Calculated properties

- LiCoNiGe in F-43m: DFT (r2SCAN) cell volume per atom 11.0 Å3/atom
- ZnNiMn2F8 in Immm: DFT-PBE theoretical band gap 0.80 eV
- Be3 C4 N8 Rb2 in No. 21: DFT (r2SCAN) cell volume per atom 14.5 Å3/atom
- Li4 O4 Si1 in No. 8: DFT (r2SCAN) total magnetic moment per atom 0.00 Bohr magnetons per atom
- Ru3O5F in Cmmm: DFT-PBE cell volume per atom 10.9 Å3/atom
- Fe1 Se4 V2 in No. 109: r2SCAN+rVV10 cell volume per atom 20.8 Å3/atom
- CuCoO(PO4) in Imma: r2SCAN+U highest magnetic moment on any atom 2.39 μB, magnetization 0.14 T, spin polarization ratio at the Fermi energy (absolute value) 98 %, energy advantage of parallel spin alignment over the best alternative arrangement -87 meV per magnetic atom
- Cl1 F1 K2 in No. 166: r2SCAN+rVV10 ρ_calc 2.32 g cm⁻³, energy above the lowest-energy combination of other phases 41 meV per atom, crystal binding energy relative to isolated atoms 3.60 eV/atom
- Al1 Cl3 O2 S1 in No. 2: r2SCAN+D4 lattice energy UL 121.9 kJ mol⁻¹
- L12 TiAl3 in Pm-3m: DFT-PBE heat of formation -0.37 eV/atom; vs experiment: TiAl3 (I4/mmm): formation enthalpy -146.44 kJ/mol (298 K)
- Cr2TiO5 in C2/c: r2SCAN+U heat of formation -2.67 eV/atom
- double perovskite K2NaAlH6: G0W0 with the Bethe-Salpeter equation (from r2SCAN) (remark: estimated for the indirect exciton, with the direct one at 4.98 eV) theoretical optical energy gap from BSE on top of G0W0 4.56 eV
- Al2 O7 Si2 in No. 2: DFT (r2SCAN) heat of formation -3.12 eV/atom; vs experiment: Al2 O7 Si2 (phase not stated): formation enthalpy -767.5 kcal/mol (298 K)
- O3 Sc1 Ti1 in No. 148: DFT (r2SCAN) ρ_calc 4.22 g cm⁻³, crystal binding energy relative to isolated atoms 6.90 eV/atom
- MgV2N4 in R-3m: r2SCAN+rVV10 total magnetic moment per atom 0.00 Bohr magnetons per atom
- K2 Pd1 Sb2 in No. 63: r2SCAN+rVV10 total magnetic moment per atom 0.00 Bohr magnetons per atom
- vacancy-ordered double perovskite Cs2PdBr6 in No. 225: an optimally tuned hybrid (PBE-based) tuned SR EXX fraction 36.0 %, Wannier function spread (tuning orbital) 3.38 Å²
- Ag3 Cs3 F13 in No. 1: DFT (r2SCAN) highest magnetic moment on any atom 0.39 μB, magnetization 0.00 T, energy advantage of parallel spin alignment over the best alternative arrangement -1 meV per magnetic atom
- F5 Rb1 Te1 in No. 107: PBE0 cell volume per atom 30.2 Å3/atom; vs experiment: F5 Rb1 Te1 (Pnma): volume 18.03 Å³/atom (diffraction)
- Cs1 Mg1 Te3 Y1 in No. 63: DFT (r2SCAN) total magnetic moment per atom 0.00 Bohr magnetons per atom
- FeAsO4 in P21/c: r2SCAN+U K0 40 GPa
- B2 Os2 Y1 in No. 139: DFT (r2SCAN) cell volume per atom 15.1 Å3/atom
- Ni5Be4P in P4/m: DFT (r2SCAN) ρ_calc 6.52 g cm⁻³, crystal binding energy relative to isolated atoms 4.59 eV/atom, Fermi-level density of states 0.505 per eV per atom
- As1 Mg1 Pt1 in No. 216: DFT (r2SCAN) heat of formation -0.67 eV/atom